Computed values

According to HSE06 hybrid DFT, ScLuAl$_{2}$O$_{6}$ [No. 14] has a calculated direct band gap of 4.776 eV.
At the HSE06@PBE level, Ga$_{5}$AlN$_{6}$ [No. 156] (-2.4% biaxial strain in the (10-10) plane) shows a calculated direct band gap of 3.394 eV.
At the GLLB-SC level, In$_{2}$Al$_{2}$BAs$_{5}$ [No. 8] shows a calculated direct band gap of 0.795 eV.
According to HSE06 hybrid DFT, Sn$_{2}$ScTaO$_{6}$ [No. 225] has a calculated direct band gap of 2.773 eV.
According to revPBE, KScZr$_{2}$O$_{6}$ [No. 25] has a calculated direct band gap of 3.513 eV.
At the PBE0 level, Tl$_{4}$Ga$_{4}$S$_{3}$Se$_{5}$ [No. 156] (-2% biaxial strain in the (0001) plane) shows a calculated direct band gap of 1.671 eV.
According to DFT (PBE), HfPbSi$_{2}$O$_{8}$ [No. 47] (at 7.5 GPa) has a calculated direct band gap of 0.612 eV.
At the r²SCAN+rVV10 level, CdI2-type HfSe$_{2}$ (+0.5% biaxial strain in the (0001) plane) shows a calculated direct band gap of 1.757 eV. Measurements on unstrained HfSe2 (1T, P-3m1) find a smallest direct gap of 2.02 eV (reflectivity).
At the mBJ level, GeCO$_{4}$ [No. 5] (at 7.5 GPa) shows a calculated direct band gap of 5.508 eV.
According to DFT-LDA, KI [Pm-3m] has a calculated direct band gap of 3.508 eV. Measurements on KI (rocksalt, Fm-3m) find a band gap of 6.0 eV.
At the DFT (PBE) level, 4H-SiC [No. 186] (started as P63mc (form 2)) shows a calculated direct band gap of 3.340 eV. Measurements on SiC (3C, F-43m) find a smallest direct gap of 6.0 eV (298 K).
At the DFT (PBE) level, Cd$_{3}$Mg$_{3}$S$_{5}$Se [No. 156] shows a calculated direct band gap of 1.608 eV.